DFT-LDA predicts that Rh3Cu2Pd in P-62m has a DOS within ~0.4 eV of E$_F$ of 1.518 states/eV per atom and a largest local magnetic moment (spin contribution) of 0.001 Bohr magnetons. HSE06@PBE predicts that a (110)-oriented zinc-blende GeSi surface in F$\bar{4}$3m, #216 (5.9 Å film, hydrogen-capped) has a conduction band minimum below the vacuum level of 2.9 eV. PW91 predicts that a (10$\bar{1}$0)-oriented HfSi surface in P6$_3$/mmc, #194 (15.9 Å film) has a work function of 4.3 eV. PBE+D3(BJ) predicts that selenium-site phosphorus (site 2 of 3) in MoSSe$_3$W in P3m1, #156 (1 in 12) has a substitutional energy of 1.1 eV. DFT (PBE) predicts that silicon-site indium in Co$_2$HfSi$_2$ in I4/mmm, #139 (25% In) has a DOS within ~0.4 eV of E$_F$ of 0.681 states/eV per atom. DFT (PBEsol) gives HfPdSi in Pnma, #62 a unit-cell edge length a of 6.519 angstrom, a lattice constant b of 3.853 angstrom and a c of 7.517 angstrom. Measurements on it find a = 6.57, b = 3.874, c = 7.565 Å (diffraction, on the paper's own axes). DFT (PBE) gives mercury-site aluminum in Cd$_3$HgS$_2$Se$_2$ in Pm, #6 (1 in 4) a unit-cell edge length a of 7.001 angstrom, a lattice constant b of 4.312 angstrom, a c of 7.414 angstrom, a mean dopant–neighbour distance over the 4 closest atoms of 2.355 angstrom and a ΔV/V (per-atom volumes) of -0.698 %. DFT (PBEsol) predicts that Cd$_3$S$_2$Se$_2$Zn in Pm, #6 (under +1.2% of biaxial strain in the (001) plane (on the ordered crystal's own axes)) has a unit-cell edge length a of 7.128 angstrom, a lattice constant b of 4.178 angstrom and a c of 7.241 angstrom. MACE-MPA-0+D3(BJ) (machine-learned potential) gives a (11$\bar{2}$0)-oriented C$_2$HfSi surface in P3m1, #156 (5.0 Å film) a surface energy γ of 1.9 J/m2. DFT-LDA gives an isolated sheet of Mo$_3$SSe$_4$Te in Cm, #8 (2 layers) (remark: doubtful) a conduction band minimum below the vacuum level of 4.7 eV. DFT (PBEsol) predicts that the (11-20) surface of Nb2C in P-3m1 (7.8 Å film) has a DOS within ~0.2 eV of E$_F$ of 0.637 states/eV per atom. DFT-LDA gives a (110) film of NaTl (about 8 Å thick, with La for the outermost Na) a DOS within ~0.2 eV of E$_F$ of 0.667 states/eV per atom.